Li2MgO2(011) slab (Ibca) by r²SCAN → surface formation energy 1.22 J/m²
KCaAu2As2 (P-3m1) by r²SCAN → G 24 GPa, tensile modulus 61 GPa
Mg11Hg4PdTe16 (I-42m) by HSEsol → E_f -0.74 eV per atom
Y2Zr4O11 (Cm), V_O defect by the study of a defect (r2SCAN, against HSE06's band edges) → O vacancy formation energy under O-poor conditions with the Fermi level at mid-gap -1.72 eV
YAl(BO3)2 (R-3) by HSE06 → magnetization M 0.00 μB/atom
Rb2CaHfO4 (P2/c) by G₀W₀@r2SCAN → calculated fundamental band gap from G₀W₀ 6.17 eV
K4PtIn2 (P-3m1) by r2SCAN+rVV10 → G 4 GPa, tensile modulus 11 GPa
GaO (P63/mmc), (0001) surface by r2SCAN+rVV10 → ionization energy (IE) calculated with a semilocal XC functional 7.02 eV, semilocal electron affinity χ = E_vac − EC 5.73 eV
Ag12Mo4O17 (P2/m) by r²SCAN → ρ 6.58 g/cm³, E_hull (compound itself excluded from the hull) 26 meV per atom, E_coh 4.29 eV per atom
CoPt2Al2(107) slab (I4/mmm), spin-unpolarized by GGA-PBEsol → surface formation energy 1.96 J/m²
Ni3MnO4 (I4/mmm) by r2SCANh → magnetization M 0.00 μB/atom
NaBa2CoN3 (P21/m) by r²SCAN → magnetization M 0.00 μB/atom
Ta7N9(110) slab (Immm) by r²SCAN → surface formation energy 1.42 J/m²
RhPd2As6(100) slab (P21/c) by r²SCAN → r2SCAN molecular adsorption energy of H2S -0.51 eV
ZrO2 (P-3m1) by G₀W₀@r2SCAN, before the exciton → calculated G0W0 band gap without excitonic effects 6.03 eV
Ba11Bi4Te5 (Cc) by r2SCAN+rVV10 → bulk modulus B0 29 GPa
MnCu3As2 (P4/nmm) by r²SCAN → volume 14.5 A^3/atom
CdZnS2 (I-42d) by r2SCAN+rVV10 → magnetization M 0.00 μB/atom
CsSbO2 (C2/c) by r2SCAN+rVV10 → bulk modulus B0 28 GPa
trirutile-type magnesium bismuthate(110) slab by r2SCAN+rVV10 (remark: about 1.5 eV less on a face of like energy; a learned potential puts a cut that couldn't be used 0.08 J/m² lower) → ionization energy (IE) calculated with a semilocal XC functional 7.93 eV, semilocal electron affinity χ = E_vac − EC 7.79 eV
Cs3LiSi4 (P63mc) by r²SCAN → E_f 0.05 eV per atom
Al3VO6 (P21/m) by r2SCAN+U → volume 9.9 A^3/atom
NaSn2I5 (Pbam) by HSE06+D3 → magnetization M 0.00 μB/atom
strontium pyrotantalate (Sr2Ta2O7) (Cmc21) by HSE06 → calculated bandgap energy 4.49 eV [measured: Sr2Ta2O7 (Cmcm): band gap = 4.6 eV]